At the LDA level, GeNaP [R3m] shows a V/N of 20.9 Å³ per atom.
At the LDA level, ordered Mg0.6Zn0.4O [I4/mmm] shows a calculated VBM–CBM gap of 2.21 eV.
According to SOGGA, AgAu2Zn [P4/mmm] has an E_form of -0.15 eV atom⁻¹.
At the PBEsol level, Au2K2SSe3 [Amm2] shows a me* of 0.68 m0.
According to HSE12s, Ni2RhZr3 [P4/mmm] (remark: doubtful: this method may have relaxed the cell to another structure than the given one) has a lowest optical-branch frequency at the BZ center (negative for an imaginary mode) of 46.91 cm-1.
At the HSE12 level, CdZn3S4 [R3m] (at 0.5 GPa) shows a calculated VBM–CBM gap of 3.04 eV. In experiments on Cd0.25Zn0.75S (alloy, P63mc), the band gap is 3.2 eV (film, optical absorption).
At the PBEsol level, ZrSiO4 [I-4m2] shows an E_form of -2.94 eV atom⁻¹. Experiment gives ZrSiO4 (zircon, I41/amd) a formation enthalpy of -2023.8 kJ/mol (298 K).
At the PBEsol level, AuIn2Pd [P4/mmm] (at 10 GPa) shows a lowest optical-branch frequency at the BZ center (negative for an imaginary mode) of 76.96 cm-1.
According to SG4, AlSi2Sr [P-3m1] (on the lattice of LaAlSi2) (remark: doubtful: this method may have relaxed the cell to another structure than the given one) has a DOS near EF (about ±0.2 eV) of 0.312 states/eV per atom.
At the PBEsol level, Ni2SbSn [R-3m] (on the lattice of Au2SnSb) shows a DOS near EF (about ±0.2 eV) of 0.703 states/eV per atom and an average Fermi velocity of 5.196 10⁵ m/s.
According to PET-MAD-S 1.6 (machine-learned potential), Hf2Mo2V [R-3m] has a G_VRH of 53.93 GPa, a Young's modulus (Voigt–Reuss–Hill average) of 145.2 GPa, a C11 of 225.2 GPa, a C12 of 131.4 GPa, a C13 of 112.9 GPa and a C33 of 251.2 GPa.
According to PBEsol, Br6InK2Tl3 [C2] has a calculated minimum vertical band gap of 2.353 eV.
According to PBEsol, SrZrCo2 [P4/mmm] has a net magnetization of 0.09 μ_B/atom.
According to B1WC, Zn2Ga3InO8 [R-3m] has a calculated minimum vertical band gap of 3.563 eV.
At the r2SCAN level, NScTi [P-6m2] (remark: doubtful: the average over energy may be far from the value at the Fermi level itself, and can even change the other way) shows a DOS near EF (about ±0.2 eV) of 0.411 states/eV per atom.
At the HSE06 level, TiRuO3 [R-3] shows a calculated minimum vertical band gap of 1.908 eV.
According to SevenNet-0 (machine-learned potential), Ca2GaInP2 [P4mm] (at 3 GPa) has a lowest optical-branch frequency at the BZ center (negative for an imaginary mode) of 25.76 cm-1.
According to HSE06, Pb2S4Si [P21/m] has an E_form of -0.68 eV atom⁻¹.
At the MACE-MPA-0 (machine-learned potential) level, LiNbO3-type O3TiZn [R3c] (-1.5% biaxial strain in the (0001) plane) shows a strain energy per atom of 5.270 meV per atom and a mean in-plane stress σ∥ (positive = tensile) of -5.335 GPa.
According to PBEsol, Cl5In2K3 [I4/mmm] (on the lattice of K3In2Br5) has a lowest optical-branch frequency at the BZ center (negative for an imaginary mode) of -41.61 cm-1, an average ε∞ of 3.305 and a mean long-wavelength refractive index of 1.818.
At the LDA level, Zr4CdGa [I422] (-1% uniaxial strain along [110]) shows a DOS near EF (about ±0.2 eV) of 1.202 states/eV per atom.
At the rVV10 level, AgCa2P2Pd [P-6m2] (on the lattice of Ca2PdCuP2) shows a calculated VBM–CBM gap of 0.00 eV.
At the PET-MAD-S 1.6 (machine-learned potential) level, Al2MgSe4 [I-4] shows a lowest optical-branch frequency at the BZ center (negative for an imaginary mode) of 86.14 cm-1, an average lattice thermal conductivity at 300 K of 9.084 W m⁻¹ K⁻¹, a lattice contribution to the thermal conductivity normal to the c axis at 300 K of 8.292 W m⁻¹ K⁻¹, a c-axis lattice thermal conductivity at 300 K of 10.67 W m⁻¹ K⁻¹ and an average lattice thermal conductivity of the isotopically pure crystal at 300 K of 9.491 W m⁻¹ K⁻¹.
At the HSE06 level, TiPtNiZn [I-4m2] (-0.75% uniaxial strain along [100]) shows a strain energy per atom of 0.176 meV per atom and a tension-positive uniaxial stress of -0.524 GPa.
According to PBEsol, AuInSTe [I212121] has a V/N of 27.8 Å³ per atom.
At the HSE06+D3(BJ) level, Pt3STe5 [R3] shows a V/N of 22.1 Å³ per atom.
According to HSE06, AlGa3NP3 [Pmm2] has a polycrystalline longitudinal sound velocity of 6.812 km s⁻¹, a polycrystalline shear wave velocity of 3.906 km s⁻¹ and an elastic-constant Debye temperature TD of 494.4 K.
According to rev-vdW-DF2, HfIn4Ta [P4/mmm] has a DOS near EF (about ±0.4 eV) of 0.503 states/eV per atom.
At the LDA level, Br6CdCsY [P312] shows a bulk modulus B0 of 11 GPa.
According to r2SCAN+D3(BJ), SnSiS2Te2 [P21] (remark: doubtful) has a hole conductivity effective mass (directional harmonic mean) of 1.758 m0.
At the r2SCAN level, Mg2SnSiP4 [I-4] shows a hole conductivity effective mass (directional harmonic mean) of 0.450 m0, a G_VRH of 33.92 GPa, a Young's modulus (Voigt–Reuss–Hill average) of 87.78 GPa, a frequency of the highest optical mode at Γ in the computed cell of 462.1 cm-1, an energy of mixing ΔE_mix (reference states: MgSiP2 and MgSnP2, both in space group I-42d) of 4.572 meV per atom and a Hill-averaged Poisson ratio of 0.294.
At the PBEsol+U level, ordered Cd0.5Zn0.5O [Pmn21] shows a calculated VBM–CBM gap of 0.36 eV.